DFT results

Within PBE0, Cu2InGaTe4 [I-4] is found to have a calculated lowest direct bandgap of 1.730 eV. In the lab, Cu2InGaTe4 (alloy, I-42d) shows a band gap of 1.27 eV (film, optical absorption).
triclinic PTeS₂ [P1] was studied in evGW@r2SCAN, where its calculated lowest direct bandgap equals 2.211 eV.
orthorhombic AlB₂N₃ [Cmc2₁] (+1% biaxial strain parallel to (001)) was studied in hybrid DFT (HSE06), where its calculated lowest direct bandgap equals 5.905 eV.
27R-SiC [R3m] was studied in GFN1-xTB (tight binding), where its calculated lowest direct bandgap equals 3.066 eV. When SiC (3C, F-43m) is measured, the smallest direct gap is 6.0 eV (298 K).
Within GW (G0W0 from HSE06), rhombohedral TlBiS₂ [R3m] (using the TlBiSe₂ cell parameters) is found to have a calculated lowest direct bandgap of 1.805 eV. In experiments on unstrained TlBiS2 (R-3m), the band gap is 0.4 eV.
hexagonal Li₆AsSb [P-6m2] was studied in TASK, where its calculated lowest direct bandgap equals 3.030 eV.
Within hybrid DFT (HSE06), tetragonal ZnSc₂ZrN₄ [I-4] is found to have a calculated lowest direct bandgap of 3.954 eV.
trigonal GaAl₂As₃ [P3m1] was studied in rSCAN, where its calculated lowest direct bandgap equals 1.599 eV.
Within TASK, hexagonal NaAuF₂ [P6₃/mmc] (using the NaAgF₂ cell parameters) is found to have a calculated lowest direct bandgap of 1.208 eV.
Within r2SCAN+D3(BJ), monoclinic Hf₂Se₃Te [Cm] (external pressure of 2 GPa) (remark: doubtful: the gap is so narrow that the bands may be crossed or inverted) is found to have a calculated lowest direct bandgap of 0.160 eV.
tetragonal ZnCd₄S₄Te [I-4] was studied in hybrid DFT (HSE06), where its calculated lowest direct bandgap equals 1.996 eV, its directionally averaged hole effective mass (harmonic mean) equals 0.380 m0, its G_VRH equals 20.00 GPa, its Young's modulus (Voigt–Reuss–Hill average) equals 53.68 GPa, its C11 equals 78.96 GPa and its C12 equals 42.40 GPa.
Within DFT (PBEsol), tetragonal MgCd₂ZnSe₄ [P-42m] is found to have a calculated lowest direct bandgap of 1.076 eV.
tetragonal Mg₂Zn₃O₅ [I4/mmm] (+3% biaxial strain parallel to (001)) was studied in DD-r2SCANH, where its calculated lowest direct bandgap equals 5.164 eV. When Zn0.6Mg0.4O (alloy, wurtzite, P63mc) is measured, the optical gap is 4.35 eV (film, 298 K, approximate, excitonic absorption edge, barrier layers, optical transmittance).
Within DFT (r2SCAN), tetragonal K₂UO₄ [I4/mmm] is found to have a calculated lowest direct bandgap of 2.298 eV.
Within DFT (r2SCAN), Ag2CdSiS3Se [Cm] is found to have a calculated lowest direct bandgap of 1.368 eV.
trigonal Sr₃Ti₂ZrO₉ [P-3m1] (-1.2% biaxial strain parallel to (0001)) was studied in DFT (PBEsol), where its calculated lowest direct bandgap equals 2.441 eV.